Computed values

| Compound | Space group | Case | Functional | Remark | Result | measured |
|---|---|---|---|---|---|---|
| NbTiAlC | P-3m1, #164 | - | DFT-PBE | - | density of states within about 0.4 eV of the Fermi level 0.343 states/eV per atom | - |
| Ni9Al3C | P4/mmm, #123 | - | DFT (LDA) | - | density of states within about 0.4 eV of the Fermi level 0.642 states/eV per atom | - |
| InVTe4 | P21/m, #11 | ferromagnetic | LAK | - | density of states within about 0.4 eV of the Fermi level 0.480 states/eV per atom; spin polarisation near the Fermi level 23.23 %; largest spin moment on one atom 1.753 μB | - |
| Sn8C5Ge3 | Pm | at 10 GPa | DFT-PBEsol | - | density of states within about 0.4 eV of the Fermi level 0.313 states/eV per atom | - |
| ZrTi3Nb2N6 | P4/mmm, #123 | - | rev-vdW-DF2 | - | density of states within about 0.4 eV of the Fermi level 0.451 states/eV per atom | - |
| Ge2InSb3Te4Se4 | Cm, #8 | - | DFT-PBE | - | density of states within about 0.4 eV of the Fermi level 0.284 states/eV per atom | - |
| Ga3B3N5As | P3m1, #156 | biaxially strained by -2.4% in the (0001) plane, cell otherwise fixed | DFT-PBEsol | doubtful | density of states within about 0.4 eV of the Fermi level 0.113 states/eV per atom | - |
| LaThW2B8 | Amm2, #38 | under biaxial strain of +0.75% in the (001) plane | DFT (LDA) | - | density of states within about 0.4 eV of the Fermi level 0.255 states/eV per atom | - |
| MnNi | Amm2, #38 | +1% strain applied along the [010] axis | DFT (r2SCAN) | doubtful: the average over energy may be far from the value at the Fermi level itself, and can even change the other way | density of states within about 0.4 eV of the Fermi level 0.846 states/eV per atom | - |
| AgPtCu2Al8 | C222, #21 | - | DFT (r2SCAN) | doubtful | density of states within about 0.4 eV of the Fermi level 0.323 states/eV per atom | - |
| Ti3C2Ge | P63/mmc, #194 | - | DFT-PBE | - | density of states within about 0.4 eV of the Fermi level 0.308 states/eV per atom | - |
| Si7Ge3Sn4 | R3m, #160 | - | DFT (r2SCAN) | - | density of states within about 0.4 eV of the Fermi level 0.097 states/eV per atom | - |
| Ta2Sn2S6TeSe | P3m1, #156 | - | rVV10 | - | density of states within about 0.4 eV of the Fermi level 0.371 states/eV per atom | - |
| Ru5GeSi2 | P2/m, #10 | biaxially strained by -3% in the (100) plane, cell otherwise fixed | DFT-PBEsol | doubtful: the average over energy may be far from the value at the Fermi level itself, and can even change the other way | density of states within about 0.4 eV of the Fermi level 0.696 states/eV per atom | - |
| Au2CuSn3 | P63/mcm | +3% biaxial strain in the (0001) plane | rVV10 | - | density of states within about 0.4 eV of the Fermi level 0.377 states/eV per atom | - |
| LiNbS2 | P-3m1, #164 | - | DFT (LDA) | - | density of states within about 0.4 eV of the Fermi level 0.328 states/eV per atom | - |
| ferberite (iron tungstate) | P2/c, #13 | - | DFT-PBE | - | density of states within about 0.4 eV of the Fermi level 0.453 states/eV per atom; spin polarisation near the Fermi level -99.64 %; largest spin moment on one atom 3.495 μB | ordered moment = 4.75 μB (for Fe, 30 K, neutron powder diffraction) |
| TiNb2Mo3Co7 | R3m | - | DFT-PBEsol | - | density of states within about 0.4 eV of the Fermi level 1.272 states/eV per atom; spin polarisation near the Fermi level -1.67 %; largest spin moment on one atom 0.471 μB | - |
| Hf2Zr5N7 | C2/m, #12 | under biaxial strain of -2.4% in the (010) plane | DFT-PBEsol | - | density of states within about 0.4 eV of the Fermi level 0.301 states/eV per atom; energy relative to the unstrained cell 23.71 meV/atom; mean in-plane stress, positive in tension -13.99 GPa | - |
| MnFe2Pd3Ni6 | Pmm2, #25 | under biaxial strain of +0.8% in the (001) plane | DFT-PBEsol | - | density of states within about 0.4 eV of the Fermi level 0.809 states/eV per atom; spin polarisation near the Fermi level -41.69 %; largest spin moment on one atom 3.439 μB; energy relative to the unstrained cell 1.220 meV/atom; mean in-plane stress, positive in tension 2.026 GPa | - |
| TiWTaC3 | C2, #5 | - | DFT (r2SCAN) | - | density of states within about 0.4 eV of the Fermi level 0.340 states/eV per atom | - |
| TaNbN2 | P-6, #174 | - | DFT-PBE | doubtful | density of states within about 0.4 eV of the Fermi level 0.131 states/eV per atom | - |
| SnFeGe | Ima2, #46 | antiferromagnetic order between adjacent (001) planes | DFT (r2SCAN) | - | density of states within about 0.4 eV of the Fermi level 0.290 states/eV per atom; largest spin moment on one atom 2.283 μB | - |
| HfZr5N6 | Cm, #8 | - | DFT (r2SCAN) | - | density of states within about 0.4 eV of the Fermi level 0.243 states/eV per atom | - |